Calculated properties

A (112̄0)-oriented surface of GaAlSb₂ [R3m, no. 160] (10.9 Å thick film) was studied in DFT-PBEsol, where its VBM depth below vacuum equals 4.68 eV.

Within DFT (LDA), a (0001)-oriented surface of K₃Sb [P6₃/mmc, no. 194] (10.7 Å thick film) is found to have a VBM depth below vacuum of 2.56 eV. In experiments on K3Sb (phase not stated), the ionisation energy is 2.6 eV (film, effective photoemission threshold of photocathode).

Within DFT-HSE06, a (100)-oriented surface of Li₂VAlO₄ [Pmmn, no. 59] (10.1 Å thick film) is found to have a VBM depth below vacuum of 4.38 eV.

A (112̄0)-oriented surface of AlBN₂ [P3m1, no. 156] (10.0 Å thick film) was studied in DFT-PBE, where its VBM depth below vacuum equals 4.98 eV.

Within r2SCAN+rVV10, a (100)-oriented surface of Ga₃As₂P [I4̄m2, no. 119] (4.0 Å thick film) is found to have a VBM depth below vacuum of 5.46 eV.

A (100)-oriented surface of rutile HfO₂ (7.3 Å thick film) was studied in DFT-PBE, where its VBM depth below vacuum equals 7.55 eV.

The (110) surface of zinc-blende ZnSe [F-43m] (12.0 Å film) was studied in DFT-PBEsol, where its VBM depth below vacuum equals 5.66 eV. As measured, the (110) surface of ZnSe (F-43m) has an ionisation energy of 6.82 eV ((110) face).

Within PBE+D3(BJ), a (100)-oriented surface of Ga₂AlAsSb₂ [Imm2, no. 44] (8.6 Å thick film) is found to have a VBM depth below vacuum of 4.69 eV.

Within DFT-PBEsol, the (11-20) surface of GaAlPSb [R3m] (8.2 Å film) is found to have a VBM depth below vacuum of 5.03 eV.

A (001)-oriented surface of ScAlN₂ [I4₁/amd, no. 141] (6.3 Å thick film) was studied in rev-vdW-DF2, where its VBM depth below vacuum equals 4.03 eV.

Within DFT-r2SCAN, a (110)-oriented surface of AlAs (6.1 Å thick film) is found to have a VBM depth below vacuum of 5.60 eV. Measurements on AlAs (F-43m) find an ionisation energy of 6 eV.

A two-dimensional structure of HfSnS₃Se [Cm, no. 8] (2 ML) was studied in vdW-DF-cx (remark: doubtful), where its VBM depth below vacuum equals 6.31 eV.